DFT results

LDA+U run on Cs2CuPbF6 (#225) finished: theoretical E_g = 0.00 eV
r²SCAN run on ScGe (#63), applied [001]–[100] shear of +1.5% finished: theoretical E_g = 0.00 eV
r2SCAN-L run on TiCuAl (#129) finished: theoretical E_g = 0.00 eV
r2SCAN50 run on BaSrCaF6 (Imm2) finished: theoretical E_g = 12.46 eV
AM05 run on Mg4RhNi (#97) finished: theoretical E_g = 0.00 eV
evGW@r2SCAN run on GaPOS3 (#1), uniaxially strained by +1.2% along [001] finished: theoretical E_g = 5.45 eV
HSE06 run on HCoO2 (#4) finished: theoretical E_g = 3.35 eV
HSE06+D3(BJ) run on SiP (#166) finished: theoretical E_g = 1.06 eV; vs lab value: SiP (Cmc21): band gap 1.71 eV
optB88-vdW run on In4GaAs3Sb2 (R3m), +1% biaxial strain in the (11-20) plane finished: theoretical E_g = 0.00 eV
EV93 run on ZnS (#156), +2% equibiaxial strain in (10-10), other strain components zero finished: theoretical E_g = 2.55 eV; vs lab value: unstrained ZnS (sphalerite, F-43m): band gap 3.7 eV (0 K)
HSE06 run on Ba2Sr2Ti2Se7S (P1) finished: theoretical E_g = 2.68 eV
SCAN0 run on Be2Ge2PAs3 (#5) finished: theoretical E_g = 2.12 eV
HSE06 run on hcp Re (P63/mmc) finished: theoretical E_g = 0.00 eV; vs lab value: band gap 0 eV (a metal, no gap)
SCAN run on ZnO (P63mc) finished: theoretical E_g = 1.11 eV; vs lab value: ZnO (wurtzite, P63mc): band gap 3.44 eV (single crystal, 10 K, photoluminescence)
QSGW run on cubic Hf3N4 (#220), uniaxially strained by +3% along [110] finished: theoretical E_g = 2.03 eV; vs lab value: unstrained Hf3N4 (cubic (c-Hf3N4), I-43d): band gap 1.8 eV
r²SCAN run on Cu4In3AuSn4 (I-42m) finished: theoretical E_g = 0.00 eV